Computed values

- orthorhombic Cu5Cs2Se4 (#63): r2SCAN+rVV10 volume 22.7 Å³ per atom
- orthorhombic RhSc3C4 (#71): r2SCAN+rVV10 volume 11.5 Å³ per atom [expt.: RhSc3C4 (C2/m): volume 11.55 Å³/atom (diffraction)]